With optB88-vdW, we obtain for MnCo2Ni (P4/mmm) a magnetic moment of 0.95 μB per atom.
Calculations on Cr<sub>4</sub>InAuS<sub>8</sub> (#216) (spins alternating (001) planes) with LDA (remark: doubtful: it includes the strain energy of another functional's geometry) yield an energy relative to the ferromagnetic start of 33.06 meV per Cr atom.
Calculations on V<sub>2</sub>ZnP<sub>4</sub>O<sub>14</sub> (#2) with SevenNet-l3i5 (machine-learned potential) yield a shear modulus (Hill average) of 27.21 GPa, a Young's modulus (Hill average) of 71.03 GPa, a Poisson's ratio (Hill average) of 0.305, a longitudinal speed of sound in a polycrystal of 5.411 km/s, a transverse speed of sound in a polycrystal of 2.864 km/s and an elastic Debye temperature of 413.1 K.
Calculations on Al<sub>3</sub>GaP<sub>2</sub>As<sub>2</sub> (#160) with PBE0 yield a calculated smallest direct gap of 3.242 eV.
With PET-OMAD-S (machine-learned potential), we obtain for Li<sub>5</sub>Cl<sub>4</sub>Br (#139) (at 16 GPa) a volume of 13.0 Å³ per atom.
Calculations on L21 SnFe<sub>2</sub>V with SevenNet-0 (machine-learned potential) (remark: not the ground state) yield a volume of 13.4 Å³ per atom. As measured, it has a volume of 13.23 Å³/atom (diffraction).
Calculations on Ni2Cu2CdGe (P-6m2) with PET-OMat-S (machine-learned potential) yield an elastic constant C44 of 10.74 GPa, a Poisson's ratio (Hill average) of 0.413, a longitudinal speed of sound in a polycrystal of 4.305 km/s, a transverse speed of sound in a polycrystal of 1.655 km/s and an elastic Debye temperature of 235.1 K.
Calculations on TiSiC2 (Cm) (+2.4% biaxial strain in the (001) plane) with GGA-PBE yield a hole mass (harmonic mean over directions) of 0.986 m_e, an energy relative to the unstrained cell of 13.85 meV/atom and a mean in-plane stress, positive in tension of 7.649 GPa.